Simulation summary

monoclinic BaCd2Cs2Se4 (#12), +1.2% uniaxial strain along [100]
functional: rev-vdW-DF2
computed electronic band gap: 1.3 eV

monoclinic C3GeSi3Sn (#8), +1% biaxial strain in the (010) plane, other dimensions held
functional: HSE12s
computed electronic band gap: 0.6 eV

CaMgZn2Al (I-4m2)
functional: LDA
computed electronic band gap: 0.0 eV

Ruddlesden-Popper O4Sr2Ti, +0.5% biaxial strain in the (110) plane
functional: HSE06
computed electronic band gap: 3.5 eV
expt.: unstrained O4Sr2Ti (I4/mmm): band gap 3.52 eV (powder, 295 K, diffuse reflectance)

wurtzite CdS, +2% uniaxial strain along [11-20], other dimensions held
functional: GLLB-SC
computed electronic band gap: 2.3 eV
expt.: unstrained CdS (wurtzite, P63mc): band gap 2.42 eV (at Γ)

triclinic LaNbO6SrZn (#1), on the lattice of BaLaZnNbO6
functional: LDA
computed electronic band gap: 3.2 eV

orthorhombic BN (#42), +3% shear strain between [100] and [010]
functional: evGW0@r2SCAN
computed electronic band gap: 5.3 eV
expt.: unstrained BN (phase not stated): band gap 6.4 eV (300 K, indirect)

orthorhombic tridymite (O2Si) (#20), +0.5% biaxial strain in the (001) plane
functional: PBEsol+D3(BJ)
computed electronic band gap: 5.6 eV
expt.: unstrained O2Si (hexagonal, P3121): band gap 8.9 eV (direct)

ZrO2 (C2/m), on the lattice of SnO2
functional: r2SCAN+SOC
computed electronic band gap: 4.6 eV
expt.: unstrained ZrO2 (phase not stated): band gap 5.8 eV (indirect)

cubic CuPtY2 (#225), on the lattice of Y2PtAg
functional: LDA
computed electronic band gap: 0.0 eV

half-Heusler PtSnZr
functional: r²SCAN
computed electronic band gap: 1.1 eV

monoclinic BaMnOS (#11), -1% biaxial strain in the (010) plane
functional: GGA-PBEsol
remark: doubtful: it relaxed to a cell whose proportions differ from the given one's by over 8%
computed electronic band gap: 0.9 eV

hexagonal CHfSTa (#187)
functional: GGA-PBEsol
computed electronic band gap: 0.0 eV

monoclinic NOSb (#9), +1% biaxial strain in the (001) plane
functional: HSE06
computed electronic band gap: 2.7 eV

orthorhombic Ga3Hf2Nb3Ti3Zr (#35)
functional: GGA-PBEsol
computed electronic band gap: 0.0 eV

hexagonal In3Ir2Mg3Pd (#189)
functional: HSE06
computed electronic band gap: 0.0 eV

orthorhombic HgMg3O4 (#44)
functional: HSE06
computed electronic band gap: 2.2 eV

tetragonal Au2Cu3 (#139)
functional: HSE06
computed electronic band gap: 0.0 eV

tetragonal Ba2GeO4 (#139), on the lattice of Ba2SnO4
functional: r²SCAN
computed electronic band gap: 2.5 eV

tetragonal AlW3 (#123)
functional: HSE06
computed electronic band gap: 0.0 eV

tetragonal CoPdZr4 (#123)
functional: r2SCAN+rVV10
computed electronic band gap: 0.0 eV

tetragonal Ga4PSb3 (#115)
functional: HSE06
computed electronic band gap: 0.9 eV

NiGe (I41/amd)
functional: HISS
computed electronic band gap: 0.0 eV

monoclinic F5InZn (#15)
functional: DD-RSH-CAM
computed electronic band gap: 9.9 eV

orthorhombic MgN2Si, +0.8% biaxial strain in the (001) plane
functional: HSE06
computed electronic band gap: 5.4 eV
expt.: unstrained MgN2Si (wurtzite-type superstructure, orthorhombic, Pna21): band gap 5.6 eV (powder, X-ray absorption and emission spectroscopy)

orthorhombic Al3Co4Ge (#47)
functional: HSE06
computed electronic band gap: 0.0 eV

monoclinic Al2CaF2O8Si2Sr (#5), -0.75% biaxial strain in the (010) plane
functional: evGW0@r2SCAN
computed electronic band gap: 8.5 eV

rhombohedral Be3S3SeZn (#160)
functional: LDA
computed electronic band gap: 1.3 eV

monoclinic NbO4Y (#13), on the lattice of InNbO4
functional: WC
computed electronic band gap: 3.4 eV
expt.: unstrained NbO4Y (C2/c): band gap 4.1 eV (powder, absorption edge and luminescence excitation)

TaSe2H (R3m)
functional: LDA
computed electronic band gap: 1.4 eV

orthorhombic AsCuLa2S5 (#46), on the lattice of La2CuSbS5
functional: HISS
computed electronic band gap: 2.9 eV

rhombohedral AsCl6Li2Tl (#148)
functional: RS-DDH
computed electronic band gap: 4.6 eV